First-principles data

K2PdS2 (space group Immm) by PBEsol → atomic volume 24 Å^3/atom
Mg2ZnCdPt2O8 (space group Imm2) by PBEsol → atomic volume 12 Å^3/atom
Hf6N2O (space group P-31m), under an applied pressure of 7.5 GPa by HISS → atomic volume 15 Å^3/atom
Zr2Nb4C3 (space group P-3m1) by PBEsol → atomic volume 15 Å^3/atom
Fr2MoAgI6 (space group Fm-3m) by HSE06 → atomic volume 41 Å^3/atom
Ba2InO3Cl (space group P4/nmm) by r²SCAN → atomic volume 19 Å^3/atom
YIrGa5 (space group P4/mmm) by MACE-MPA-0 (machine-learned potential) → atomic volume 19 Å^3/atom
CsLi2ScBr6 (space group R-3) by PET-MAD-S 1.6 (machine-learned potential) → atomic volume 34 Å^3/atom
SnCSi (space group P-3m1) by PBEsol → atomic volume 17 Å^3/atom
CsK2At3 (space group P-3m1) by PBEsol → atomic volume 50 Å^3/atom
ZnSO4 (space group I-4) by MS2 → atomic volume 15 Å^3/atom [experiment: ZnSO4 (Pnma): volume = 11.55 Å³/atom (diffraction)]
MgScPt (space group Cmcm), (001) plane strained biaxially by -1.5% by BEEF-vdW → atomic volume 19 Å^3/atom
YScV2O8 (space group I-4), +1.5% biaxial strain in the (001) plane by PBEsol → atomic volume 11 Å^3/atom
B1 indium(III) nitride by r²SCAN → atomic volume 13 Å^3/atom [experiment: InN (P63mc): volume = 15.39 Å³/atom (diffraction)]
BaSrBi10 (space group C2/m) by PBEsol → atomic volume 33 Å^3/atom
In3Ga2P3Sb2 (space group R3m), under uniaxial strain of +2% in the [1-100] direction by PBEsol → atomic volume 27 Å^3/atom